Simulation summary

Crystal & Symmetry & System & Theory & Result & expt. \\
\hline
Hf$_{3}$MnN & #63 & - & r2SCAN meta-GGA & enthalpy of formation -0.9 eV per atom & - \\
Y2C electride & R-3m & (0001) surface & r²SCAN+rVV10 & electron work function 3.6 eV & Y2C (R-3m): work function = 2.9 eV (polycrystal, photoelectron spectroscopy) \\
BaLaO & #129 & - & DFT (PBEsol) & enthalpy of formation -1.9 eV per atom & - \\
Y3TaN4 & Cmmm & interstitial O & r2SCAN meta-GGA & binding energy of an extra oxygen atom to the host lattice 2.29 eV; change in cell volume induced by one extra oxygen atom 13.5 Å^3; change in total magnetization of the cell upon insertion of one O atom 0.00 μ_B & - \\
Ti$_{5}$Cu & #65 & - & r2SCAN meta-GGA & shear modulus 45 GPa; Young modulus 118 GPa & - \\
molybdenite (MoS$_{2}$) & #194 & - & r²SCAN+rVV10 & bulk modulus B$_{0}$ 58 GPa & bulk modulus = 53.4 GPa \\
In$_{2}$SnSe$_{4}$ & #12 & - & HSE06 hybrid DFT & computed direct band gap 0.83 eV & - \\
Hf2V2C3 & R-3m & face: (0 0 1), rich: C & r2SCAN meta-GGA & surface formation energy of the most stable termination of the (001) facet at the upper limit of the carbon chemical potential 2.27 J m-2; (001) work function (most stable termination, C-rich limit) 4.29 eV & - \\
Ba$_{3}$Ir$_{2}$Zn$_{7}$ & #139 & face: (0 0 1) & a learned potential, on slabs that it relaxed and DFT didn't & Wulff-averaged surface energy from slabs optimized by a machine learning interatomic potential without DFT relaxation 0.71 J m-2; surface area share of the dominant form in the equilibrium morphology (slabs relaxed by ML potential, not DFT) 44 %; equilibrium crystal shape (ECS) flatness (slabs relaxed by ML potential, not DFT) 1.76; Wulff shape elongation (MLIP-relaxed slabs, no DFT relaxation) 1; equilibrium morphology sphericity (slabs optimised by ML potential, not by DFT) 0.87; {001} contribution to the surface area of the equilibrium crystal shape (ECS), from slabs optimized with an ML potential rather than DFT 44.1 % & - \\
UMoC2 & Pnma & - & DFT (PBEsol) & computed band-gap energy 0.0 eV & - \\
Zr$_{2}$SiAs$_{3}$ & #115 & - & r2SCAN meta-GGA & shear modulus 58 GPa; Young modulus 150 GPa & - \\
CeGeO4 & I41/amd & (310) surface & r2SCAN meta-GGA & specific surface energy 0.9 J m-2 & - \\
KCd2Ge2 & I4/mmm & (101) surface & r2SCAN meta-GGA & electron work function 2.7 eV & - \\
CrPSe4 & C2/m & - & r²SCAN+rVV10 & mean atomic volume 23 Å^3/atom & - \\
Ti2SnO6 & Pnnm & (010) surface & r2SCAN meta-GGA & specific surface energy 1.1 J m-2 & - \\
LaMgNi$_{2}$Ge$_{2}$ & #164 & (10-13) surface, non-spin-polarized & r2SCAN meta-GGA & electron work function 3.6 eV & - \\